{"formula": "Co2Cu3NiAl6", "sg": "Pm", "case": "ε_[001] = +4.5%, uniaxial", "xc": "WC", "density of states N(E) averaged over approximately E_F ± 0.4 eV [states/eV per atom]": 0.383}
{"formula": "Al3GaSe6", "sg": "Cm", "xc": "PET-OMAD-S (machine-learned potential)", "atomic volume [Å3/atom]": 27.4}
{"formula": "TiTa4Fe5", "sg": "P4/mmm", "case": "under biaxial strain of -1.2% in the (001) plane", "xc": "DFT (r2SCAN)", "total magnetic moment per atom [Bohr magnetons per atom]": 0.38}
{"formula": "ZnGeP2", "sg": "Aem2", "xc": "SevenNet-l3i5 (machine-learned potential)", "configurational energy (I-42d ordering taken as zero) [meV per atom]": 20.94}
{"formula": "MgSc2SnO6", "sg": "P-3m1", "xc": "MACE-MPA-0+D3(BJ) (machine-learned potential)", "E_f [eV atom⁻¹]": -2.83}
{"formula": "PuSi2", "sg": "Cmmm", "xc": "MS1", "max. atomic spin moment m_s [μ_B]": 5.113}
{"formula": "Ca2AlTaO6", "sg": "Fm-3m", "case": "using the Sr2AlTaO6 cell parameters", "xc": "HLE17", "electron band mass [m_0]": 1.07}
{"formula": "orthorhombic LaTaO4", "case": "ε_[100] = +1.5%, uniaxial", "xc": "DFT-PBEsol", "atomic volume [Å3/atom]": 13.6, "observed": "unstrained LaTaO4 (Cmc21): volume = 13.61 Å³/atom (diffraction)"}
{"formula": "In5P2Sb3", "sg": "Immm", "xc": "DFT (r2SCAN)", "atomic volume [Å3/atom]": 25.2}
{"formula": "Co7Cu", "sg": "Fm-3m", "xc": "DFT-PBEsol", "C44 [GPa]": 159.7, "max. atomic spin moment m_s [μ_B]": 1.566, "Poisson's ratio (Hill)": 0.301, "isotropic aggregate V_P [km/s]": 6.381, "shear sound speed (polycrystalline) [km/s]": 3.405, "Θ_D (elastic) [K]": 517.9}
{"formula": "Sr2BiI", "sg": "P4/mmm", "xc": "hybrid DFT (HSE06)", "remark": "doubtful: it includes the strain energy of another functional's geometry", "E_f [eV atom⁻¹]": -1.36}
{"formula": "PdCoPt4", "sg": "Pmmm", "xc": "DFT (LDA)", "computed band gap E_g [eV]": 0.00}